Computed values

PET-MAD-S 1.6 (machine-learned potential) run on rhombohedral ScCuGa2 (#166) (remark: without LO-TO splitting) finished: top optical phonon = 246 cm⁻¹
hybrid DFT (HSE06) run on tetragonal Nb2VMn3 (#123) (remark: without LO-TO splitting) finished: top optical phonon = 364 cm⁻¹
DFT (r2SCAN) run on orthorhombic NbGa (#63), -1.5% (010) biaxial strain, out-of-plane dimension fixed (remark: without LO-TO splitting) finished: top optical phonon = 317 cm⁻¹
DFT-PBEsol run on Hf3Nb5Ru4 (I4/mmm) (remark: without LO-TO splitting) finished: top optical phonon = 228 cm⁻¹
DFT (r2SCAN) run on orthorhombic OsAs4 (#20) (remark: without LO-TO splitting) finished: top optical phonon = 305 cm⁻¹
DFT-PBEsol run on Mn3Pt2 (P4/mmm), +1% uniaxial strain along [100] (remark: not the ground state; doubtful; without LO-TO splitting) finished: top optical phonon = 263 cm⁻¹
DFT-PBEsol run on rhombohedral Al4SiGe3O14 (#166) (remark: without LO-TO splitting) finished: top optical phonon = 983 cm⁻¹
MACE-MPA-0 (machine-learned potential) run on monoclinic CaMgYWO6 (#8) (remark: without LO-TO splitting) finished: top optical phonon = 720 cm⁻¹
MEAM (force field) run on tetragonal PtNi4 (#87), uniaxial ε_[110] = -4.5%, ε⊥ = 0 (remark: without LO-TO splitting) finished: top optical phonon = 297 cm⁻¹
DFT-PBEsol run on trigonal AlB2N3 (#156), pressurized to 10 GPa (remark: without LO-TO splitting) finished: top optical phonon = 1194 cm⁻¹
DFT (r2SCAN) run on orthorhombic In2H2I3Br (#42) (remark: without LO-TO splitting) finished: top optical phonon = 1436 cm⁻¹
DFT-PBEsol run on orthorhombic TaNb5As2P4 (#44), ε_biax = -2% in the (001) plane (remark: without LO-TO splitting) finished: top optical phonon = 398 cm⁻¹
vdW-DF3-opt1 run on tetragonal NbCu2 (#139), lattice fixed to that of NbNi2 (remark: without LO-TO splitting) finished: top optical phonon = 298 cm⁻¹
PET-OMat-S (machine-learned potential) run on cubic LaNi4Ag (#216) (remark: without LO-TO splitting) finished: top optical phonon = 259 cm⁻¹
hybrid DFT (HSE06) run on tetragonal Al3Zn2Sn (#123) (remark: without LO-TO splitting) finished: top optical phonon = 223 cm⁻¹
DFT (LDA) run on monoclinic Cs2Al2As2S (#12), pressurized to 8 GPa (remark: without LO-TO splitting) finished: top optical phonon = 510 cm⁻¹
DFT (r2SCAN) run on tetragonal Ba2ZrTiN4 (#99), ε_biax = +1.2% in the (001) plane (remark: without LO-TO splitting) finished: top optical phonon = 786 cm⁻¹
DFT (r2SCAN) run on orthorhombic CaO2 (#63), ε_biax = +3% in the (001) plane (remark: without LO-TO splitting) finished: top optical phonon = 866 cm⁻¹
DFT (r2SCAN) run on orthorhombic SrCu2SiTe4 (#23) (remark: without LO-TO splitting) finished: top optical phonon = 348 cm⁻¹
DFT (LDA) run on tetragonal PbGeP2 (#122) (remark: without LO-TO splitting) finished: top optical phonon = 375 cm⁻¹
DFT (r2SCAN) run on rhombohedral KYSeTe (#160) (remark: without LO-TO splitting) finished: top optical phonon = 198 cm⁻¹
DFT (r2SCAN) run on tetragonal BaO2 (#139), -0.75% [001] uniaxial strain (remark: without LO-TO splitting) finished: top optical phonon = 915 cm⁻¹ [expt.: unstrained BaO2 (I4/mmm): highest zone-centre phonon 843 cm⁻¹ (powder, Raman)]
DFT-PBEsol run on hexagonal Sn2PbSi (#187), lattice fixed to that of Sn2GeSi (remark: without LO-TO splitting) finished: top optical phonon = 465 cm⁻¹
hybrid DFT (HSE06) run on hexagonal YInCO (#186) (remark: without LO-TO splitting) finished: top optical phonon = 587 cm⁻¹